{"compound": "Ge2Mn3SiTi3", "space_group": "P-62m", "method": "DFT-r2SCAN", "4p orbital population per Ge atom (occupied states)": 3.4, "occupied Ge 4p band centre relative to E_F [eV]": -3.31, "3p orbital population per Si atom (occupied states)": 3.4, "occupied Si 3p band centre relative to E_F [eV]": -3.77}
{"compound": "Ca4RhPd3", "space_group": "P4/mmm", "method": "DFT-r2SCAN", "intraband plasma frequency [eV]": 4.16, "square root of the mean-square Fermi velocity [×10⁵ m/s]": 5.94, "ρλ [×10⁻¹⁶ Ω m²]": 18.0, "minimum plasma energy ħω_p [eV]": 4.06, "largest principal plasma frequency [eV]": 4.37, "ρ × λ (best axis) [×10⁻¹⁶ Ω m²]": 16.2}
{"compound": "Ba2Ge4IrRh3", "space_group": "P-4m2", "method": "DFT-r2SCAN", "R at λ = 450 nm [%]": 42, "R at λ = 550 nm [%]": 43, "R at λ = 633 nm [%]": 50, "R at λ = 650 nm [%]": 51}
{"compound": "ScRh3Sn2", "space_group": "P-3m1", "system": "119Sn Mössbauer spectrum", "method": "DFT-r2SCAN", "Sn IS vs. CaSnO3 or SnO2 [mm/s]": 1.36, "quadrupole splitting ΔE_Q of Sn [mm/s]": -0.53, "EFG tensor eigenvalue V_zz for Sn [×10²¹ V/m²]": 6.34, "EFG asymmetry (Sn)": 0.00}
{"compound": "Ti2Co3Ga", "space_group": "P-3m1", "method": "DFT-r2SCAN", "logarithmic derivative of the magnetic moment with respect to volume": 2.11, "K [GPa]": 178}
{"compound": "Hf2NiP", "space_group": "P21/m", "method": "DFT-r2SCAN", "ρλ along the worst axis [×10⁻¹⁶ Ω m²]": 41.7}
{"compound": "YbThGe2O7", "space_group": "C2", "method": "DFT-r2SCAN", "enthalpy of formation [eV/atom]": -2.73}
{"compound": "Ag2BiCl6", "space_group": "P42/mnm", "method": "r2SCAN+rVV10", "silver site moment [Bohr magnetons]": 0.22}
{"compound": "N2ScTi", "space_group": "P4/mmm", "method": "DFT-r2SCAN", "ratio of absorption cross-section to particle volume for a small sphere suspended in water at wavelengths of 400 to 700 nm [μm²/μm³]": 17, "ratio of absorption cross-section to particle volume for a small sphere suspended in water at wavelengths of 700 to 1350 nm [μm²/μm³]": 24}
{"compound": "AuZnZr4", "space_group": "P4/mmm", "method": "DFT-r2SCAN", "mean Bader charge on gold atoms [e]": -1.53, "mean Bader charge on zinc atoms [e]": -1.21}
{"compound": "Cl2FMnRb", "space_group": "P4/mmm", "method": "r2SCAN+U", "conduction-band density-of-states effective mass [m_e]": 0.44, "conduction band effective density of states N_c at room temperature [cm^-3]": 7.3e+18, "CB1–CB2 separation within the CBM spin channel [eV]": 0.21, "effective mass of holes [m_e]": 4.6, "hole density-of-states effective mass [m_e]": 13, "N_V (300 K) [cm^-3]": 1.2e+21}
{"compound": "Br2I4Rb2V", "space_group": "C2/m", "method": "r2SCAN+U+rVV10", "Curie-Weiss temperature θ_CW [K]": 15}
{"compound": "AuTl2", "space_group": "I4/mcm", "method": "DFT-r2SCAN", "real part of the relative permittivity at 633 nm": -11, "dielectric loss factor ε″ at 633 nm wavelength": 22}
{"compound": "K4IrH6", "space_group": "Im-3m", "method": "DFT-r2SCAN", "real part of the relative permittivity at 633 nm": 1.0, "dielectric loss factor ε″ at 633 nm wavelength": 0.59}
{"compound": "orthorhombic CdCu2GeSe4", "method": "DFT-r2SCAN", "3d orbital population per Cu atom (occupied states)": 9.8, "VBM-referenced center of mass of the occupied Cu 3d partial DOS [eV]": -1.92, "4d orbital population per Cd atom (occupied states)": 10, "VBM-referenced center of mass of the occupied Cd 4d partial DOS [eV]": -9.04, "4s orbital population per Ge atom (occupied states)": 1.4, "VBM-referenced center of mass of the occupied Ge 4s partial DOS [eV]": -10.18}
{"compound": "CuHfPdRh", "space_group": "Pmmm", "method": "DFT-r2SCAN", "bandgap calculated with spin–orbit coupling (SOC) [eV]": 0.00}
{"compound": "AlMg6Zn5", "space_group": "Cmmm", "method": "DFT-r2SCAN", "imaginary dielectric function ε_2 (interband only) at 0.5 eV": 108, "imaginary dielectric function ε_2 (interband only) at 0.75 eV": 89, "imaginary dielectric function ε_2 (interband only) at 1 eV": 59, "imaginary dielectric function ε_2 (interband only) at 1.25 eV": 28, "imaginary dielectric function ε_2 (interband only) at 1.5 eV": 14, "imaginary dielectric function ε_2 (interband only) at 2 eV": 15}
{"compound": "GaMnNi4", "space_group": "C2/m", "method": "DFT-r2SCAN", "magnitude of the Ga quadrupole coupling constant [MHz]": 3.82, "Ga NQR frequency ν_NQR (highest line) [MHz]": 1.91}
{"compound": "C8H10N4NiO6S2", "space_group": "P-1", "method": "r2SCAN+rVV10", "N_V (300 K) [cm^-3]": 5.6e+19, "VB1–VB2 splitting in the spin channel of the VBM [eV]": 0.18, "energy separation between the spin-up and spin-down valence-band maxima [eV]": 0.06}
{"compound": "Sr3PoO6", "space_group": "P21/c", "method": "DFT-r2SCAN", "EFG tensor eigenvalue V_zz for Po [×10²¹ V/m²]": 3.23, "EFG asymmetry (Po)": 0.96}
{"compound": "AgRh3Sn4Sr2", "space_group": "P-4m2", "method": "DFT-r2SCAN", "5p orbital population per Sn atom (occupied states)": 2.9, "occupied Sn 5p band centre relative to E_F [eV]": -2.81}
{"compound": "O7Pb2Rh2 pyrochlore", "method": "r2SCAN+SOC", "hole-band spin splitting [meV]": 0.00, "linear spin-splitting coefficient for holes [eV Å]": 0.00, "spin splitting Δ_CB [meV]": 0.00, "CB spin-splitting coefficient α [eV Å]": 0.00}
{"compound": "BaGaSn", "space_group": "P3m1", "method": "DFT-r2SCAN", "imaginary dielectric function ε_2 (interband only) at 0.5 eV": 4.0, "imaginary dielectric function ε_2 (interband only) at 0.75 eV": 7.5, "imaginary dielectric function ε_2 (interband only) at 1 eV": 8.1, "imaginary dielectric function ε_2 (interband only) at 1.25 eV": 8.3, "imaginary dielectric function ε_2 (interband only) at 1.5 eV": 15, "imaginary dielectric function ε_2 (interband only) at 2 eV": 17}
{"compound": "BaBr8Fe2Tl", "space_group": "P1", "method": "r2SCAN+U+rVV10", "calculated energy band gap [eV]": 1.00}
{"compound": "Y2FeSi", "space_group": "Amm2", "method": "DFT-r2SCAN", "ρλ along the worst axis [×10⁻¹⁶ Ω m²]": 203, "charge-current spin polarization P_j [%]": 73}
{"compound": "Fr2RbRuF6", "space_group": "Fm-3m", "method": "DFT-r2SCAN", "volume per atom [Å³ per atom]": 20.5}
{"compound": "Ca2BiNbO6", "space_group": "Cmc21", "method": "DFT-r2SCAN", "magnitude of the Bi quadrupole coupling constant [MHz]": 258, "Bi NQR frequency ν_NQR (highest line) [MHz]": 42.5, "EFG tensor eigenvalue V_zz for Nb [×10²¹ V/m²]": -10.9, "EFG asymmetry (Nb)": 0.38, "magnitude of the Nb quadrupole coupling constant [MHz]": 84.5, "Nb NQR frequency ν_NQR (highest line) [MHz]": 13.9}
{"compound": "PbS", "space_group": "P63mc", "method": "r2SCAN+rVV10", "dE_g/dP [meV/GPa]": -190, "calculated dE_g/d ln V [eV]": 7.15, "calculated hydrostatic deformation potential of the lowest direct gap (dE/d ln V) [eV]": 8.73, "K [GPa]": 37.6, "observed": "PbS (Fm-3m): pressure slope of the gap -91 meV/GPa (295 K, direct gap, optical absorption edge), bulk modulus 62 GPa (298 K, adiabatic)"}
{"compound": "HoZn2", "space_group": "Imma", "method": "DFT-r2SCAN", "volume per atom [Å³ per atom]": 19.3, "observed": "volume 19.97 Å³/atom (diffraction)"}
{"compound": "PdSnTe", "space_group": "Pca21", "system": "Sn-119 Mossbauer data", "method": "DFT-r2SCAN", "Sn IS vs. CaSnO3 or SnO2 [mm/s]": 2.29, "quadrupole splitting ΔE_Q of Sn [mm/s]": -1.20, "EFG tensor eigenvalue V_zz for Sn [×10²¹ V/m²]": 14.1, "EFG asymmetry (Sn)": 0.41}
{"compound": "Nb3Ta2W", "space_group": "Cmmm", "method": "DFT-r2SCAN", "bulk modulus B [GPa]": 203}
{"compound": "Ni2ScZr2", "space_group": "C2/m", "method": "DFT-r2SCAN", "volume per atom [Å³ per atom]": 18.0}